Calculated properties

orthorhombic magnesium cadmium sulfide (Mg$_{2}$CdS$_{3}$) (Fdd2, #43) was studied in hybrid DFT (HSE06), where its calculated direct gap E$_{g}$^dir equals 3.61 eV and its calculated energy gap including spin-orbit interaction equals 3.59 eV.
The neutral oxygen vacancy (VO) in rhombohedral barium strontium uranium oxide (Ba$_{2}$SrUO$_{6}$) (R$\bar{3}$, #148) (O-rich) was studied in DFT (r2SCAN), where its energy of formation equals 4.97 eV.
monoclinic molybdenum ferrite (Cm, #8) was studied in DFT (r2SCAN), where its G-modulus equals 49 GPa and its Young's modulus equals 135 GPa.
Within r2SCAN+rVV10, Pb2S5 (P1) is found to have a formation energy of -0.29 eV atom⁻¹.
The (010) facet of orthorhombic zirconium gallium oxide (Zr$_{3}$GaO) (Cmcm, #63) (slab: large) was studied in RPBE, where its E$_{ads}$(H) from RPBE equals -0.95 eV.
Within hybrid DFT (HSE06), tetragonal tantalum vanadium oxide (TaVO$_{4}$) (I4$_{1}$md, #109) is found to have a calculated direct gap E$_{g}$^dir of 2.81 eV and a calculated energy gap including spin-orbit interaction of 2.77 eV.
Li4Sc2O5 (Cmmm) was studied in DFT (r2SCAN), where its bulk modulus B$_{0}$ equals 133 GPa.
Within hybrid DFT (HSE06), rhombohedral thallium terbium selenide (TlTbSe$_{2}$) (R$\bar{3}$m, #166) (remark: 4f levels left out) is found to have a calculated direct gap E$_{g}$^dir of 2.51 eV.
tetragonal V-Ni-Pt compound VNi$_{4}$Pt$_{4}$ (I4/mmm, #139) was studied in DFT (r2SCAN), where its mass per unit volume equals 15.20 g/cc, its energy above the lowest-energy combination of other phases equals 5 meV/atom, its atomization energy per atom equals 5.40 eV atom⁻¹ and its density of states at the Fermi energy equals 0.72 per eV per atom.
ScSbO4 (Pbcn) was studied in hybrid DFT (HSE06), where its calculated direct gap E$_{g}$^dir equals 5.13 eV.
Within r2SCAN+rVV10, rhombohedral Ge$_{3}$Se$_{4}$ (R$\bar{3}$m, #166) is found to have a net magnetic moment μ of 0.00 Bohr magnetons per atom.
Within DFT (r2SCAN), tetragonal Cr-Rh compound Cr$_{8}$Rh (I4/mmm, #139) is found to have a largest local moment of 2.61 μB, a J$_{s}$ of 0.00 T, an absolute value of the spin polarization at E$_{F}$ of 0.00 % and an energetic preference for ferromagnetism over the lowest-lying alternative ordering of -301 meV per magnetic atom.
Within DFT (r2SCAN), Nb3Sb2Te5 (I-43m) is found to have a mass per unit volume of 7.96 g/cc, an energy above the lowest-energy combination of other phases of 4 meV/atom and an atomization energy per atom of 4.03 eV atom⁻¹.
The (101) facet of tetragonal lithium nickel phosphide (LiNi$_{2}$P$_{2}$) (I4/mmm, #139) (no spin) was studied in DFT (r2SCAN), where its WF equals 3.71 eV.
Ca2Rh12Si7 (P-6) was studied in DFT (r2SCAN), where its √⟨v_F²⟩ equals 2.13 10⁵ m/s, its plasma frequency along the a axis equals 1.77 eV, its ħω_p,b equals 1.77 eV and its ω$_{p}$,c equals 2.30 eV.
Within DFT (r2SCAN), tetragonal magnesium palladium sulfide (MgPd$_{5}$S) (P4/mmm, #123) is found to have a calculated band gap of 0.00 eV.
triclinic copper manganese oxide (Cu$_{6}$Mn$_{9}$O$_{20}$) (P$\bar{1}$, #2) was studied in r2SCAN+U, where its largest local moment equals 3.45 μB, its J$_{s}$ equals 0.93 T and its energetic preference for ferromagnetism over the lowest-lying alternative ordering equals -11 meV per magnetic atom.
Within DFT (r2SCAN), BaZn3Sn (I4mm) is found to have a G-modulus of 29 GPa and a Young's modulus of 73 GPa.
Within DFT (r2SCAN), hexagonal zinc molybdenum nitride (ZnMoN$_{2}$) (P6$_{3}$mc, #186) is found to have a mass per unit volume of 7.48 g/cc, an energy above the lowest-energy combination of other phases of 8 meV/atom and an atomization energy per atom of 4.59 eV atom⁻¹.
a (11$\bar{2}$0)-oriented trigonal ordered MoTe$_{1.5}$Se$_{0.5}$ surface (P3m1, #156) was studied in r2SCAN+rVV10, where its E$_{surf}$ equals 1.24 J/m^2.
orthorhombic Mg-Pt compound Mg$_{3}$Pt$_{5}$ (Cmmm, #65) was studied in r2SCAN+rVV10, where its net magnetic moment μ equals 0.00 Bohr magnetons per atom.
orthorhombic Sc$_{3}$PN (Cmcm, #63) was studied in r2SCAN+rVV10, where its G-modulus equals 92 GPa and its Young's modulus equals 224 GPa.
tetragonal cobalt nickel germanide (CoNi$_{12}$Ge$_{3}$) (P4/mmm, #123) was studied in DFT (r2SCAN) (remark: the magnetic order is undecided), where its net magnetic moment μ equals 0.34 Bohr magnetons per atom.
Experiment gives SnCl2 (Pnma) a volume of 26.49 Å³/atom (diffraction). Within r2SCAN+rVV10, PbCl2-type tin dichloride is found to have a V/N of 26.2 A^3/atom.
a (0001)-oriented trigonal KGeIO$_{6}$ surface (P312, #149) was studied in DFT (r2SCAN), where its E$_{surf}$ equals 0.40 J/m^2.
SrCu4Ag (Cmmm) was studied in DFT (r2SCAN), where its net magnetic moment μ equals 0.00 Bohr magnetons per atom.
Within DFT (r2SCAN), orthorhombic ordered Pd$_{2}$Ge$_{0.5}$Si$_{0.5}$ (Pnma, #62) is found to have a formation energy of -0.62 eV atom⁻¹.
triclinic yttrium manganese scandium oxide (Y$_{8}$MnSc$_{7}$O$_{24}$) (P$\bar{1}$, #2) was studied in r2SCAN0, where its mass per unit volume equals 5.07 g/cc and its energy above the lowest-energy combination of other phases equals 23 meV/atom.
Within DFT (r2SCAN), orthorhombic bismuth zirconium oxide (Bi$_{2}$ZrO$_{5}$) (Pnma, #62) is found to have an electronic part of the relative permittivity (ε$_{el}$) of 6.70, a lowest optical phonon frequency at Γ of -8 cm-1 and a highest Γ-point phonon frequency including LO–TO splitting of 636 cm-1.
orthorhombic HgGaSbTe (Pmm2, #25) was studied in r2SCAN+rVV10, where its calculated band gap equals 0.00 eV.
a (110)-oriented full-Heusler Co$_{2}$MnGe surface (sites: 1) was studied in RPA, on RPBE's structures, where its RPA adsorption energy of O equals -0.88 eV.
In the lab, LaPO4 (P21/c) shows an optical gap of 8.0 eV (host exciton creation energy near 10 K). Within hybrid DFT (HSE06), monoclinic lanthanum(III) phosphate is found to have a calculated band gap of 7.50 eV.